Computed values

* HfAl$_4$C$_5$ (R$\bar{3}$m, No. 166): SevenNet-l3i5 (machine-learned potential) elastic stiffness coefficient c$_{44}$ 76.74 GPa, VRH Poisson's ratio 0.314, speed of sound (longitudinal, polycrystalline) 7.154 km s⁻¹, transverse elastic wave velocity in the polycrystal 3.728 km s⁻¹, Debye temperature from elastic constants 570.9 K
* Ag$_2$NiSn (P3m1, No. 156): PET-OMat-S (machine-learned potential) elastic stiffness coefficient c$_{44}$ 19.59 GPa, VRH Poisson's ratio 0.415, speed of sound (longitudinal, polycrystalline) 3.312 km s⁻¹, transverse elastic wave velocity in the polycrystal 1.260 km s⁻¹, Debye temperature from elastic constants 162.2 K
* Tl3TeO3F3 (R3): SevenNet-0 (machine-learned potential) (remark: doubtful: it relaxed to a cell whose proportions differ from the given one's by over 8%) elastic stiffness coefficient c$_{44}$ 9.95 GPa, VRH Poisson's ratio 0.434, speed of sound (longitudinal, polycrystalline) 2.079 km s⁻¹, transverse elastic wave velocity in the polycrystal 0.709 km s⁻¹, Debye temperature from elastic constants 88.70 K
* Sr$_2$LaTaO$_6$ (R$\bar{3}$, No. 148): SevenNet-l3i5 (machine-learned potential) elastic stiffness coefficient c$_{44}$ 39.26 GPa, VRH Poisson's ratio 0.323, speed of sound (longitudinal, polycrystalline) 5.307 km s⁻¹, transverse elastic wave velocity in the polycrystal 2.713 km s⁻¹, Debye temperature from elastic constants 362.3 K
* Mg$_2$Hg$_2$STe$_3$ (R3m, No. 160): SevenNet-l3i5 (machine-learned potential) elastic stiffness coefficient c$_{44}$ 11.56 GPa, VRH Poisson's ratio 0.335, speed of sound (longitudinal, polycrystalline) 3.043 km s⁻¹, transverse elastic wave velocity in the polycrystal 1.515 km s⁻¹, Debye temperature from elastic constants 157.7 K
* Cd$_3$Zn$_2$Se$_2$Te$_3$ (R3m, No. 160): Stillinger-Weber (force field) elastic stiffness coefficient c$_{44}$ 22.07 GPa, VRH Poisson's ratio 0.296, speed of sound (longitudinal, polycrystalline) 3.789 km s⁻¹, transverse elastic wave velocity in the polycrystal 2.040 km s⁻¹, Debye temperature from elastic constants 220.3 K
* SrNi$_2$Si$_2$ (I4/mmm, No. 139): SevenNet-0 (machine-learned potential) elastic stiffness coefficient c$_{44}$ 30.35 GPa, VRH Poisson's ratio 0.327, speed of sound (longitudinal, polycrystalline) 4.769 km s⁻¹, transverse elastic wave velocity in the polycrystal 2.419 km s⁻¹, Debye temperature from elastic constants 315.6 K
* Ti$_4$W$_5$ (I4/mmm, No. 139): EAM (force field) elastic stiffness coefficient c$_{44}$ 114.7 GPa, VRH Poisson's ratio 0.302, speed of sound (longitudinal, polycrystalline) 4.968 km s⁻¹, transverse elastic wave velocity in the polycrystal 2.644 km s⁻¹, Debye temperature from elastic constants 344.7 K
* Mg$_2$SnTe$_3$ (P$\bar{3}$m1, No. 164): r²SCAN elastic stiffness coefficient c$_{44}$ 32.13 GPa, VRH Poisson's ratio 0.255, speed of sound (longitudinal, polycrystalline) 3.989 km s⁻¹, transverse elastic wave velocity in the polycrystal 2.286 km s⁻¹, Debye temperature from elastic constants 247.5 K
* MnCu$_3$Zn$_4$ (P4/mmm, No. 123): MACE-MPA-0 (machine-learned potential) elastic stiffness coefficient c$_{44}$ 82.13 GPa, VRH Poisson's ratio 0.342, speed of sound (longitudinal, polycrystalline) 4.376 km s⁻¹, transverse elastic wave velocity in the polycrystal 2.143 km s⁻¹, Debye temperature from elastic constants 303.7 K
* stannite Cu$_2$CdSiTe$_4$: PET-MAD-S 1.6 (machine-learned potential) elastic stiffness coefficient c$_{44}$ 30.42 GPa, VRH Poisson's ratio 0.316, speed of sound (longitudinal, polycrystalline) 3.766 km s⁻¹, transverse elastic wave velocity in the polycrystal 1.953 km s⁻¹, Debye temperature from elastic constants 214.2 K
* åkermanite (dicalcium magnesium disilicate): SevenNet-0 (machine-learned potential) elastic stiffness coefficient c$_{44}$ 20.34 GPa, VRH Poisson's ratio 0.335, speed of sound (longitudinal, polycrystalline) 6.603 km s⁻¹, transverse elastic wave velocity in the polycrystal 3.291 km s⁻¹, Debye temperature from elastic constants 465.6 K [measured: C44 30 GPa (295 K, piezoelectric resonance)]